1. baddeleyite-type niobium oxynitride [P21/c, #14]: DD-r2SCANH with spin-orbit coupling theoretical energy band gap 2.75 eV [measured: NbON (P21/c): band gap = 2.1 eV (film)]
2. Y2Si2O7 (yttrium disilicate) [P41212, #92]: HSE06 theoretical energy band gap 6.94 eV
3. Mg6Bi2PN [Fm-3m, #225]: HSE06 theoretical energy band gap 1.03 eV
4. CsNaTiS3 [Cmcm]: HSE06 theoretical energy band gap 2.25 eV